Calculated properties

Crystal, Symmetry, System, Functional, Remark, Result, lab value
GaAl2P3, Imm2, -, LDA, -, cell volume per atom 20.1 Å³/atom, -
Hf5W, P4/mmm, -, HSE06, -, E_form 0.20 eV atom⁻¹, -
FeNi4, I4/m, -, r2SCAN, -, calculated E_gap 0.00 eV, -
chalcopyrite-type NaPN2, -, -, PET-OMAD-S (machine-learned potential), -, cell volume per atom 10.8 Å³/atom, volume = 10.78 Å³/atom (diffraction)
Zn3BiClI2, Pm, -, PBEsol, doubtful: the gap is so narrow that the bands may be crossed or inverted, calculated minimum direct band gap 0.027 eV, -
Cd2Zr2Zn, I4/mmm, -, PBEsol, -, ρ(300 K) 24.0 μΩ cm, -
In2PbBr2I2, C2/m, +2.4% biaxial strain in the (100) plane, r2SCAN, -, unit cell dimension a 15.86 Å; b-axis lattice constant 4.578 Å; lattice parameter c 8.419 Å; theoretical density 5.041 g/cc; average nearest-neighbor distance 3.188 Å; minimum first-shell distance around Pb 3.077 Å, -
CaAgSeCl, R-3m, -, SevenNet-0+D3(BJ) (machine-learned potential), -, bulk modulus B0 40 GPa, -
Li2Ba2ZrSeS4, C2/m, -, PBEsol, -, "hole conductivity effective mass (directional harmonic mean) 0.906 m_e; G_Hill 25.19 GPa; polycrystalline Young's modulus (Hill) 63.36 GPa; Γ-point frequency of the computational cell's topmost phonon branch 418.9 cm-1; energy of mixing ΔE_mix (reference states: Li2Ba2ZrS5 and Li2Ba2ZrSe5, both in space group C2/m) 5.563 meV per atom; Poisson's ratio from the Hill-averaged bulk and shear moduli 0.257", -
TaTi3Mo4, Pmmm, -, r2SCAN, -, E_form -0.05 eV atom⁻¹, -
Sn2GeSi5, P3m1, -0.8% biaxial strain in the (0001) plane, HSE06, without LO-TO splitting, highest phonon wavenumber at q = 0 (without LO–TO splitting) 472 cm-1, -
BaRhGeSi2, I4mm, -, PET-OMat-S (machine-learned potential), -, cell volume per atom 20.3 Å³/atom, -
AgInTe2O8, C2/m, +1.5% biaxial strain in the (001) plane, PET-MAD-S 1.6 (machine-learned potential), doubtful: it relaxed to a cell whose proportions differ from the given one's by over 8%, min. optical phonon freq. at Γ (imag. as negative) 59.42 cm-1, -
Sb2SSeTe, P21/m, +2% biaxial strain in the (010) plane, HSE06+D3(BJ), -, "calculated minimum direct band gap 0.542 eV; strain energy per atom 4.094 meV per atom; average in-plane normal stress (+ tensile, − compressive) 1.060 GPa", -
ZrTiSe4, P-1, -, PBEsol, doubtful: the cell and its end members may not have kept one structure, "energy of mixing ΔE_mix (reference states: ZrSe2 and TiSe2, both in space group P21/m) 5.974 meV per atom", -
Nb4N5, I4/m, +1.5% uniaxial strain along [100], r²SCAN+SOC, -, density of states N(E) averaged over approximately EF ± 0.2 eV 0.214 states/eV per atom, -